Calculated properties

With r2SCAN+rVV10, we obtain for Sn11As4 [F-43m] (temperature: 300) (remark: without scattering by electrons) a max. principal κ$_L$ (300 K, BTE, r2SCAN) of 7.93 W/m·K, an average LTC at 300 K excluding isotope scattering, from r2SCAN Boltzmann transport calculations of 8.13 W/m·K, a κ$_{ph}$,a (300 K, r2SCAN BTE) of 7.93 W/m·K, a component of the lattice thermal conductivity tensor along b at 300 K (DFT-r2SCAN, BTE) of 7.93 W/m·K and a c-axis κ$_{lat}$ at 300 K from first-principles Boltzmann transport (r²SCAN) of 7.93 W/m·K. With r2SCAN+U, we obtain for Cr$_{12}$Ni$_8$Tl$_3$Cs$_5$O$_{48}$ [P1] a bulk modulus K of 57 GPa. Calculations on HgCsSb [Pbca] with DFT (r2SCAN) yield a bulk modulus K of 16 GPa. Calculations on ZrN [P63/mmc] (spin-orbit: if heavy) with phonons alone in r2SCAN, at 300 K yield a phonon-limited electrical resistivity at 300 K of 47.29 uOhm cm and a r2SCAN electron mean free path at 300 K, including any spin-orbit correction of 2.9 nm. In the lab, ZrN (cubic, Fm-3m) shows a resistivity of 21.1 μΩ cm. Calculations on a (10$\bar{1}$1)-oriented surface of GaCuSiP$_2$S [P3$_1$] with r2SCAN+rVV10 yield a surface energy of 1.14 J/m². Calculations on K2LiVO4 [Pbca] with DFT (r2SCAN) yield a mean atomic volume of 16.6 Å^3/atom. In the lab, K2LiVO4 (C2/m) shows a volume of 15.24 Å³/atom (diffraction). Calculations on Ca2Cu3Zn8Al6 [R-3m] with DFT (r2SCAN) yield a resistivity ρ at 300 K of 14.6 uOhm cm. Calculations on RuBaGe$_3$ [I4mm] with DFT (r2SCAN) yield a modulus of elasticity in shear of 30 GPa and an E-modulus of 79 GPa. Calculations on KSrHg2Sb2 [P-3m1] with DFT (r2SCAN) yield a mass per unit volume of 6.51 g/cm^3, an energy relative to the most stable decomposition products of 61 meV per atom, a cohesive energy of 2.02 eV per atom and a density of states at the Fermi level of 0.35 per eV per atom. Calculations on Nd2Cd3Zn3Ge3 [P-62m] with DFT (r2SCAN) yield a r2SCAN full-QHA average linear CTE at 300 K of 18.4 ×10⁻⁶ K⁻¹, a proportion of the positive part of the thermal expansion coefficient α at 300 K cancelled by phonons with Grüneisen parameter γ < 0, from the r2SCAN functional of 0.00 % and a Young's modulus times the square of the r2SCAN mean linear thermal expansion coefficient at 300 K of 34.3 J/(m³ K²). With Boltzmann equation in PET-MAD, on a structure that the potential relaxed and DFT didn't, we obtain for TiPt$_2$O$_6$ [C2/m] (temperature: 300) a ratio of coherences' conductivity κ$_C$ to total lattice thermal conductivity at 300 K (Boltzmann equation, machine-learned force field) of 1.10 %, a 4-phonon scattering normalised by total scattering for heat-transporting modes at 300 K (phonon Boltzmann equation, MLFF) of 5.4 %, a κ-weighted median phonon MFP (MLIP, BTE, 300 K) of 104.6 nm, an a-axis lattice thermal conductivity at 300 K (BTE, machine-learned potential) of 18.67 W/m·K, a κ$_L$ along b at 300 K (BTE, MLIP) of 53.32 W/m·K and a MLIP-based BTE lattice thermal conductivity along c at 300 K of 14.74 W/m·K. With DFT (r2SCAN), we obtain for Sc$_2$Ba$_3$S$_6$ [R$\bar{3}$c] a formation energy from the elements of -2.38 eV per atom. Calculations on InAuZn$_2$Te$_4$ [I$\bar{4}$] (temperature: 600, bands: hse06, carriers: holes, doping: 19) with strained cells' levels (r2SCAN, without spin-orbit coupling) yield a hole deformation potential of 2.4 eV. With DFT (r2SCAN), we obtain for a (011)-oriented surface of NiCo$_2$B [Pnma] a surface energy of 2.60 J/m². With Eliashberg theory (on r2SCAN's linear response, with PBEsol's spin-orbit correction), we obtain for hexagonal Ta$_2$N [P$\bar{3}$1m] a r2SCAN electronic specific heat coefficient γ, including any spin-orbit correction of 3.03 mJ/(mol K²), an anisotropic Eliashberg T$_c$ (r2SCAN, with any spin-orbit correction) of 0.5 K, a r2SCAN electron-phonon coupling constant λ including any spin-orbit correction of 0.42, a T$_c$ (iso. Eliashberg, r2SCAN, incl. any SOC correction) of 0.5 K, an intrinsic London penetration depth from r²SCAN, with any correction for spin-orbit coupling of 61 nm and a coherence length ξ of the defect-free superconductor from r2SCAN, with any correction for spin-orbit interaction of 1055 nm. With B3LYP, of the electrons alone, at long wavelengths, we obtain for SnTi$_3$O$_8$ [Immm] a birefringence magnitude of 0.251 and a real part of the refractive index of 2.362.